Simulation summary

| Compound | Space group | Case | Functional | Calculated band gap [eV] | lab value |
|---|---|---|---|---|---|
| CaAl2Te4 | I422 | +2% (110) biaxial strain | LMBJ | 1.81 | - |
| ZnNi2Br6 | P-31m | - | evGW@r2SCAN | 5.44 | - |
| wurtzite CdTe | P63mc | shear strain of +1.2% between the [11-20] and [1-100] directions | DSH | 1.67 | CdTe (P63mc): band gap 1.47 eV (film, UV-Vis absorption) |
| Hf2SiGeO8 | Pmma | - | mBJ | 3.63 | - |